First-principles data

Al3NAs2 (space group I-4m2, no. 119), under uniaxial strain of -0.75% in the [110] direction / M06-SX / calculated smallest direct gap 1.123 eV
GeSb2Te4 (space group R3m, no. 160), +2% equibiaxial strain in (0001), other strain components zero / DFT-HSE06 / calculated smallest direct gap 0.433 eV
Ba3S2Te (space group P-3m1, no. 164), in the Pb3S2Te lattice / MVS / calculated smallest direct gap 1.714 eV
Ca4GeSe5 (space group I4, no. 79) / AM05 / calculated smallest direct gap 2.101 eV
Ga5As4Sb (space group I-4, no. 82) / DFT (LDA) / calculated smallest direct gap 0.165 eV
Al2BP2As (space group P3m1, no. 156) / GW (G0W0@r2SCAN) / calculated smallest direct gap 2.239 eV
BaCO3 (space group Imm2, no. 44) / rMS-RPBEl / calculated smallest direct gap 4.940 eV
monoclinic ZnWO4, under uniaxial strain of -2% in the [010] direction / DFT-HSE06 / calculated smallest direct gap 4.579 eV / energy relative to the unstrained cell 1.961 meV/atom / uniaxial stress, positive in tension -2.916 GPa
AlB2N3 (space group P-4m2, no. 115), (001)-plane biaxial strain: +0.5% / PBEsol+D3(BJ) / calculated smallest direct gap 3.202 eV
GaAlN2 (space group P2/m, no. 10) / HISS / calculated smallest direct gap 4.565 eV
LuTaN2O (space group Pmc2_1, no. 26) / HISS+SOC / calculated smallest direct gap 3.645 eV
CdSiPBi (space group I212121) / DFT-HSE06 / calculated smallest direct gap 0.303 eV
hexagonal Li3P / WC / calculated smallest direct gap 2.071 eV
Mg3HgS4 (space group Cmmm, no. 65), applied [100]–[010] shear of +1.8% / HISS / calculated smallest direct gap 1.588 eV / energy relative to the unstrained cell 0.912 meV/atom / shear stress 0.881 GPa
Cd3STe2 (space group Cmc2_1, no. 36), in the Hg3STe2 lattice / HISS / calculated smallest direct gap 2.006 eV
α-V2O5 (space group Pmmn, no. 59), (100)-plane biaxial strain: -1.5% / optB88-vdW / calculated smallest direct gap 2.021 eV [expt.: unstrained V2O5 (Pmmn): smallest direct gap = 2.3 eV (powder, diffuse reflectance)]
Mg2ZnC3N6 (space group C2/m, no. 12) / HSEsol / calculated smallest direct gap 4.607 eV
CdZn3Se2Te2 (space group Pm) / DFT-HSE06 / calculated smallest direct gap 1.509 eV
CaSiO3 (space group Imma, no. 74) / r2SCAN50+SOC / calculated smallest direct gap 9.857 eV
B2AsSb (space group P-4m2), +4.5% shear strain between [100] and [001] / DFT-HSE06 / calculated smallest direct gap 1.381 eV / energy relative to the unstrained cell 12.90 meV/atom / shear stress 5.858 GPa
BeCdGe2As4 (space group I-4), +2% uniaxial strain along [001] / DSH+SOC / calculated smallest direct gap 0.927 eV
KBaAs (space group P6_3/mmc, no. 194) / sX-LDA / calculated smallest direct gap 0.688 eV
CdHgZn3S5 (space group R3m) / DFT-PBEsol / calculated smallest direct gap 0.800 eV
fluorite-type GeO2 / HISS / calculated smallest direct gap 3.825 eV [expt.: GeO2 (rutile, P42/mnm): band gap = 4.68 eV (10 K, optical absorption)]
HfZr2GeO8 (space group C2/m) / TPSS / calculated smallest direct gap 2.375 eV
tetragonal double perovskite Sr2GaSbO6 / DFT-HSE06 / calculated smallest direct gap 3.234 eV
CsRbS2 (space group Pmc2_1, no. 26) / DD-RSH-CAM / calculated smallest direct gap 4.181 eV
AlB3SbAs3 (space group Pm) / B1WC / calculated smallest direct gap 1.323 eV
MgZnSn2As4 (space group I-4), +1% biaxial strain in the (100) plane / DFT-HSE06 / calculated smallest direct gap 0.867 eV / energy relative to the unstrained cell 1.289 meV/atom / mean in-plane stress, positive in tension 0.796 GPa
beta-InSe (space group P6_3/mmc, no. 194), under uniaxial strain of -1% in the [1-100] direction / HSE06+D3 / calculated smallest direct gap 1.344 eV / energy relative to the unstrained cell 0.607 meV/atom / uniaxial stress, positive in tension -0.613 GPa [expt.: unstrained InSe (P63/mmc): band gap = 1.28 eV]
Li2AgBiI6 (space group R3, no. 146) / DD-RSH-CAM+SOC / calculated smallest direct gap 2.882 eV
In6AsSb5 (space group P3m1, no. 156) / HISS / calculated smallest direct gap 0.170 eV